| compound | symmetry | system | theory | remark | result | experiment |
|---|---|---|---|---|---|---|
| BaMg4Ga2Al | P4/mmm | - | HSE06 | - | density of states within about 0.2 eV of the Fermi level 0.424 states/eV per atom | - |
| InAl3N2As2 | P3m1, no. 156 | +1.2% shear strain between [1-100] and [11-20] | HSE06 | - | density of states within about 0.2 eV of the Fermi level 0.035 states/eV per atom; energy relative to the unstrained cell 0.286 meV/atom; shear stress 0.456 GPa | - |
| Ni2Si | P4/nmm | - | LDA | doubtful: the average over energy may be far from the value at the Fermi level itself, and can even change the other way | density of states within about 0.2 eV of the Fermi level 0.224 states/eV per atom | - |
| CoB | Pnma, no. 62 | - | r²SCAN | - | density of states within about 0.2 eV of the Fermi level 0.191 states/eV per atom | - |
| NiTeSe | P3m1, no. 156 | - | PBEsol | - | density of states within about 0.2 eV of the Fermi level 0.481 states/eV per atom; mean Fermi velocity 5.437 10⁵ m/s; Drude plasma energy (mean over directions) 4.923 eV; Drude plasma energy (in the basal plane) 5.019 eV; Drude plasma energy (along c) 4.726 eV; resistivity times mean free path, ρλ (mean over directions) 13.60 10⁻¹⁶ Ω m² | - |
| HfIn | P21/m, no. 11 | - | LDA | - | density of states within about 0.2 eV of the Fermi level 0.828 states/eV per atom; mean Fermi velocity 3.968 10⁵ m/s | - |
| L12 Fe3Pt | Pm-3m | +3% biaxial strain in the (111) plane | LDA | - | density of states within about 0.2 eV of the Fermi level 1.250 states/eV per atom; mean Fermi velocity 2.766 10⁵ m/s; spin polarisation near the Fermi level -46.47 %; largest spin moment on one atom 2.650 μB | unstrained Fe3Pt (Pm-3m): ordered moment 2.7 μB (for Fe) |
| AlB3N3Sb | R3m | on the lattice of AlB3N3As | PBEsol | - | density of states within about 0.2 eV of the Fermi level 0.140 states/eV per atom | - |
| BaWF6 | Fm-3m, no. 225 | -1% uniaxial strain along [001] | r2SCAN+rVV10 | doubtful: the average over energy may be far from the value at the Fermi level itself, and can even change the other way | density of states within about 0.2 eV of the Fermi level 1.953 states/eV per atom | - |
| InCu3O2 | R-3m, no. 166 | at 5 GPa | r²SCAN | - | density of states within about 0.2 eV of the Fermi level 0.091 states/eV per atom; Drude plasma energy (mean over directions) 2.118 eV; Drude plasma energy (in the basal plane) 2.384 eV; Drude plasma energy (along c) 1.448 eV; resistivity times mean free path, ρλ (mean over directions) 63.17 10⁻¹⁶ Ω m²; resistivity times mean free path, ρλ (in the basal plane) 51.12 10⁻¹⁶ Ω m² | - |
| CoNi3Cu2 | P3m1, no. 156 | - | LAK | - | density of states within about 0.2 eV of the Fermi level 0.799 states/eV per atom; spin polarisation near the Fermi level -66.97 %; largest spin moment on one atom 1.991 μB | - |
| LaCo2SnSi | I4mm, no. 107 | - | mBEEF | - | density of states within about 0.2 eV of the Fermi level 0.524 states/eV per atom | - |
| SnGe5C2 | R3m | +1.5% biaxial strain in the (0001) plane, other dimensions held | TPSS | - | density of states within about 0.2 eV of the Fermi level 0.093 states/eV per atom | - |
| HfZr2Au | P4/mmm | - | PBEsol | - | density of states within about 0.2 eV of the Fermi level 0.748 states/eV per atom; mean Fermi velocity 2.754 10⁵ m/s | - |
| Zr4C3N | P4/mmm | - | r²SCAN | - | density of states within about 0.2 eV of the Fermi level 0.191 states/eV per atom | - |
| Sn6SiC | P3m1, no. 156 | +1.5% biaxial strain in the (0001) plane | BEEF-vdW | - | density of states within about 0.2 eV of the Fermi level 0.301 states/eV per atom; energy relative to the unstrained cell 3.114 meV/atom; mean in-plane stress, positive in tension 1.174 GPa | - |
| Ti2TaGe | Fm-3m, no. 225 | on the lattice of Ti2TaSn | HSE06 | - | density of states within about 0.2 eV of the Fermi level 0.652 states/eV per atom; mean Fermi velocity 3.805 10⁵ m/s | - |
| LaTi2Si2C | P4/mmm, no. 123 | on the lattice of LaV2Si2C | HSE06 | - | density of states within about 0.2 eV of the Fermi level 0.275 states/eV per atom | - |
| SrIrGe2 | R-3m, no. 166 | - | WC | - | density of states within about 0.2 eV of the Fermi level 0.590 states/eV per atom; mean Fermi velocity 4.146 10⁵ m/s | - |
| HfPt2Au | P4/mmm, no. 123 | on the lattice of HfPt2Ni | LAK | - | density of states within about 0.2 eV of the Fermi level 0.861 states/eV per atom; mean Fermi velocity 2.427 10⁵ m/s | - |
| Mg4RhNi | P4/mmm, no. 123 | - | r2SCAN-L | doubtful | density of states within about 0.2 eV of the Fermi level 0.397 states/eV per atom | - |
| V5Pd | Cmmm, no. 65 | -2.25% uniaxial strain along [001] | HSE06 | - | density of states within about 0.2 eV of the Fermi level 0.594 states/eV per atom | - |
| SrIrZn2 | R3m, no. 160 | -3% biaxial strain in the (0001) plane | HSE12s | - | density of states within about 0.2 eV of the Fermi level 0.298 states/eV per atom; mean Fermi velocity 5.503 10⁵ m/s; energy relative to the unstrained cell 28.11 meV/atom; mean in-plane stress, positive in tension -6.763 GPa | - |
| Zr2WTiSi4 | Pm, no. 6 | - | LDA | - | density of states within about 0.2 eV of the Fermi level 0.551 states/eV per atom | - |
| HfTaNbC3 | P3m1, no. 156 | +2.4% biaxial strain in the (11-20) plane | HSEsol+SOC | - | density of states within about 0.2 eV of the Fermi level 0.237 states/eV per atom | - |
| LaPdGe2Si | I4mm, no. 107 | -1% biaxial strain in the (100) plane | HSE06 | - | density of states within about 0.2 eV of the Fermi level 0.216 states/eV per atom; energy relative to the unstrained cell 2.264 meV/atom; mean in-plane stress, positive in tension -1.950 GPa | - |
| Sb2Ga2PAs3 | Pmm2, no. 25 | - | r²SCAN | - | density of states within about 0.2 eV of the Fermi level 0.432 states/eV per atom | - |
| Hf3S4Te2 | C2/m, no. 12 | +1% biaxial strain in the (100) plane | rVV10 | - | density of states within about 0.2 eV of the Fermi level 0.146 states/eV per atom; energy relative to the unstrained cell 0.763 meV/atom; mean in-plane stress, positive in tension 0.512 GPa | - |
| Zr2TiPt | P4/mmm, no. 123 | - | PBEsol | - | density of states within about 0.2 eV of the Fermi level 0.951 states/eV per atom; mean Fermi velocity 3.292 10⁵ m/s; shear modulus (Hill average) 53.62 GPa; Young's modulus (Hill average) 142.8 GPa; elastic constant C11 201.0 GPa; elastic constant C12 126.8 GPa | - |
| ZrFeRhGa | F-43m, no. 216 | -0.75% biaxial strain in the (001) plane | LDA (VWN) | - | density of states within about 0.2 eV of the Fermi level 0.178 states/eV per atom; mean Fermi velocity 2.870 10⁵ m/s | - |
| Ti2Pt3Ga | P4/mmm, no. 123 | - | r²SCAN | doubtful | density of states within about 0.2 eV of the Fermi level 0.894 states/eV per atom | - |
| Ba2MgInZn2Ga4 | C222, no. 21 | -1.5% biaxial strain in the (001) plane, other dimensions held | PBEsol+D3(BJ) | doubtful | density of states within about 0.2 eV of the Fermi level 0.421 states/eV per atom | - |